Calculated properties

At the r2SCAN+U level, cubic InFe3Sr4O12 in Im-3m, cubic shows a mean Bader basin volume (Sr) of 15.6 Å³, a mean Bader basin volume (Fe) of 6.6 Å³, a mean Bader basin volume (In) of 10.1 Å³ and a mean Bader basin volume (O) of 12.2 Å³.

According to HSE06, Pb2MnWO6 in Pnma has a sizes of the largest moments within atomic spheres (Mn) of 4.21 μB.

At the r2SCAN level, tetragonal PtIrRh6 in P4/mmm, tetragonal shows a formation energy of -0.03 eV per atom.

At the r2SCAN level, tetragonal PtCo2Zr in P4/mmm, tetragonal shows a reflectance (450 nm) of 57 %, a reflectance (550 nm) of 61 %, a reflectance (633 nm) of 60 % and a reflectance (650 nm) of 59 %.

According to r2SCAN+rVV10, monoclinic ZnBi2O4 in C2/m, monoclinic (remark: elastically unstable) has an elastic constant (C44) of -3.5 GPa, an elastic constant (C55) of 29.4 GPa, an elastic constant (C66) of 21.4 GPa, an elastic constant (C15) of -4.1 GPa, an elastic constant (C25) of -0.2 GPa and an elastic constant (C35) of 2.9 GPa.

According to r2SCAN, S phase (Al2CuMg) has a formation energy of -0.19 eV per atom. Measurements on it find a formation enthalpy of -63.22 kJ/mol.

According to r2SCAN, monoclinic AmSr2K3O6 in C2/m, monoclinic has an electron density of states mass of 7.8 m_e, an effective density of conduction states at 300 K of 5.5e+20 per cm³, a distance to the next conduction band of its spin of 0.00 eV, a distance to the conduction bottom of the other spin of 1.70 eV, a hole mass of 8.0 m_e and a hole density of states mass of 12 m_e.

At the r2SCAN level, rhombohedral Zn15Cu2Sr2 in R-3m, rhombohedral shows a unscreened plasma energy of free electrons of 4.79 eV, a least unscreened plasma energy over polarisations of 4.34 eV, a lowest plasmon of 11.90 eV, a plasmonic quality −ε1/ε2 at 633 nm of 0.62, a sunlight absorbed by an opaque piece of 26 % and a daylight through a 10 nm film of 19 %.